DFT results

When VBr2 [P312] is calculated with r2SCAN+U, the computed VBM–CBM gap is 2.36 eV.
We ran r²SCAN on hexagonal SrAgPb [P63/mmc, no. 194] and found that its average volume per atom is 28.8 Å³/atom.
We ran r²SCAN on monoclinic Mn8FeGe [P21, no. 4] and found that its average volume per atom is 13.9 Å³/atom.
When orthorhombic AgBiSBr2 [Cmcm, no. 63] is calculated with r²SCAN, the density ρ is 6.36 g cm⁻³, the energy relative to the most stable decomposition products is -2 meV/atom and the cohesion energy is 2.72 eV atom⁻¹.
When orthorhombic La5HgN2 [Cmmm, no. 65] is calculated with r²SCAN, the heat of formation is -0.93 eV atom⁻¹.
We ran r2SCAN+rVV10 on monoclinic MnZnSb [P21/m, no. 11] and found that its bulk elastic modulus is 62 GPa.
When trigonal Sr2MgS3 [P-3m1, no. 164] is calculated with HSE06 with spin-orbit coupling, the difference between the direct and fundamental band gaps (HSE06+SOC) is 0.70 eV and the spin–orbit lowering of the HSE06 gap Eg is 0.01 eV.
When CsCuF3 [I4/mcm] is calculated with HSE06, the magnetization M is 0.00 Bohr magnetons per atom.
We ran r2SCAN+rVV10 on CuAl2Cl8 [C2/m] and found that its average volume per atom is 25.5 Å³/atom. In experiments on CuAl2Cl8 (P21/c), the volume is 26.95 Å³/atom (293 K, diffraction).
We ran r²SCAN on trigonal MgMn2Sb2 [P-3m1, no. 164] and found that its site magnetic moment (max.) is 4.20 μ_B.
When tetragonal Lu2ZrSbO4 [P4/mmm, no. 123] is calculated with r²SCAN, the density ρ is 8.44 g cm⁻³, the energy relative to the most stable decomposition products is 60 meV/atom, the cohesion energy is 6.71 eV atom⁻¹ and the Fermi-level density of states is 0.07 per eV per atom.
When orthorhombic Li3CrN3 [C2221, no. 20] is calculated with r²SCAN, the density ρ is 2.75 g cm⁻³, the energy relative to the most stable decomposition products is 131 meV/atom and the cohesion energy is 3.84 eV atom⁻¹.
When hexagonal Hf6CoBi2 [P-62m, no. 189] is calculated with r²SCAN, the heat of formation is -0.27 eV atom⁻¹.
We ran r²SCAN on monoclinic NaLi(N3)2 [C2/m, no. 12] (without spin polarization) and found that its average volume per atom is 12.2 Å³/atom.
When orthorhombic MgTiMo2O6 [Imm2, no. 44] is calculated with r2SCAN+U, the average volume per atom is 11.7 Å³/atom.
When tetragonal KMgMnSb2 [I-4m2, no. 119] is calculated with r²SCAN, the density ρ is 4.12 g cm⁻³, the energy relative to the most stable decomposition products is 68 meV/atom, the cohesion energy is 2.65 eV atom⁻¹ and the Fermi-level density of states is 0.25 per eV per atom.
When rhombohedral Li5YS4 [R3m, no. 160] is calculated with r²SCAN, the computed VBM–CBM gap is 1.97 eV.
We ran r2SCAN+rVV10 on tetragonal RbTaN2Br6 [I-4m2, no. 119] and found that its magnetization M is 0.00 Bohr magnetons per atom.
When trigonal VW4S8Cl2 [P3m1, no. 156] is calculated with r2SCAN+rVV10, the density ρ is 6.69 g cm⁻³, the energy relative to the most stable decomposition products is 31 meV/atom and the cohesion energy is 5.44 eV atom⁻¹.
When rhombohedral BTO is calculated with the RPA on formation and cohesion (on PBEsol's orbitals), the cohesive energy E_coh from ACFDT-RPA is 6.00 eV atom⁻¹.
When cubic FePtSb [F-43m, no. 216] is calculated with r²SCAN, the magnetization M is 0.00 Bohr magnetons per atom.
We ran r2SCAN+rVV10 on monoclinic Cs2IBr5 [P21/m, no. 11] and found that its heat of formation is -1.12 eV atom⁻¹.
When monoclinic MnPa2O6 [C2/c, no. 15] is calculated with r2SCAN+U, the magnetization M is 0.00 Bohr magnetons per atom.
We ran r²SCAN on cubic NaGdIrH6 [F-43m, no. 216] and found that its heat of formation is -0.54 eV atom⁻¹.